First-principles data

an estimate of Ce³⁺'s light (PBEsol ΔSCF and a learned potential's force constants, scaled to measurement) gives Ca2 O4 Zr1 (Pbam) an estimated photon energy of 5d → 4f emission from trivalent cerium of 2.51 eV.